Calculations on WTaSi in #189 with GGA-PBE yield a mean atomic volume of 16 A^3/atom.
Calculations on beta-zinc oxalate with r2SCAN+rVV10 yield a mean atomic volume of 10 A^3/atom.
With HSE, we obtain for ZrLi2TeO6 in #146 a mean atomic volume of 11 A^3/atom. In the lab, it shows a volume of 10.69 Å³/atom (diffraction).
With r²SCAN, we obtain for Ag3CuMg5Dy in #160 a mean atomic volume of 19 A^3/atom.